Q: What does rev-vdW-DF2 give for a freestanding sheet of AlBCO in P3m1 (1 layer) (remark: doubtful)?
A: The electron affinity is 3.22 eV.

Q: What does rSCAN give for a freestanding sheet of SnHfS4 in P2/m (2 layers)?
A: The electron affinity is 6.38 eV.

Task: estimate the DFT (PBEsol) result for a freestanding sheet of InSb3Te6 (remark: doubtful).
Answer: electron affinity 4.64 eV

Q: What does DFT (PBE) give for the (11-20) surface of Ga2Al3Sb4As in R3m (8.7 Å film)?
A: The electron affinity is 4.02 eV.

Q: What does HSE06 hybrid DFT give for the (11-20) surface plane of bismuth antimonide (BiSb) in R3m (8.8 Å film)?
A: The electron affinity is 4.18 eV.

In experiments on SiO2 (amorphous), the electron affinity is 0.9 eV (298 K).
Task: estimate the HSE06@PBE result for the (0001) surface plane of α-quartz silicon(IV) oxide (5.5 Å film).
Answer: electron affinity 4.21 eV

In the lab, GeSe (Pnma) shows an electron affinity of 4.27 eV (ionisation energy less the band gap).
Task: estimate the r2SCAN meta-GGA result for a freestanding sheet of α-germanium(II) selenide (2 layers).
Answer: electron affinity 3.48 eV

Task: estimate the HSE06 hybrid DFT result for the (110) surface plane of GaInS3 in C2/m (11.0 Å film).
Answer: electron affinity 5.08 eV

In experiments on InP (cubic, F-43m), the electron affinity is 4.4 eV.
Q: What does PBE+D3 give for the (10-10) surface of wurtzite InP in P63mc (10.7 Å film)?
A: The electron affinity is 3.93 eV.

Q: What does DFT (PBEsol) give for the (100) surface plane of SiGe in I-4m2 (7.9 Å film, hydrogen-capped)?
A: The electron affinity is 3.50 eV.

Task: estimate the DFT (PBEsol) result for a freestanding sheet of Pt2Se3S (remark: doubtful).
Answer: electron affinity 4.58 eV

Q: What does r2SCAN meta-GGA give for a freestanding sheet of MoW2Te2SSe3 (remark: doubtful)?
A: The electron affinity is 3.68 eV.

Task: estimate the DFT-LDA result for the (11-20) surface plane of NaYOS in P3m1 (6.4 Å film).
Answer: electron affinity 2.43 eV

Task: estimate the DFT (PBE) result for a freestanding sheet of molybdenum sulfoselenide (MoSeS).
Answer: electron affinity 3.79 eV

In experiments on BN (cubic, F-43m), the electron affinity is -0.3 eV.
Task: estimate the HSE06@PBE result for the (10-10) surface plane of wurtzite boron nitride (11.0 Å film).
Answer: electron affinity 1.99 eV

Task: estimate the DFT (PBEsol) result for the (111) surface plane of vacancy-ordered double perovskite cesium hexaiodostannate(IV) (20.0 Å film).
Answer: electron affinity 5.49 eV

Q: What does DFT (PBE) give for the (100) surface plane of orthorhombic strontium zirconium oxide in Pnma (5.9 Å film)?
A: The electron affinity is 1.77 eV.

Q: What does DFT (PBE) give for the (110) surface of In2PAs in I-42d (8.4 Å film)?
A: The electron affinity is 3.95 eV.

Task: estimate the r²SCAN+SOC result for a freestanding sheet of GeSb2Se2Te2 in R3m (1 layer) (remark: doubtful).
Answer: electron affinity 4.34 eV

Q: What does optB88-vdW give for the (11-20) surface of LiGaSe2 in R3m (10.1 Å film)?
A: The electron affinity is 4.65 eV.

Task: estimate the PBE+D3(BJ) result for a sheet of WSSe in P-3m1 (1 layer) (remark: doubtful).
Answer: electron affinity 3.23 eV

Task: estimate the WC result for the (11-20) surface of MgCdZnTe3 in P3m1 (6.8 Å film).
Answer: electron affinity 3.50 eV

Task: estimate the DFT (PBE) result for the (010) surface plane of SnTiO4 in Cmmm (10.0 Å film).
Answer: electron affinity 5.46 eV

Q: What does HSE06@PBE give for a freestanding sheet of BiSb3Se2TeS3 (remark: doubtful)?
A: The electron affinity is 4.32 eV.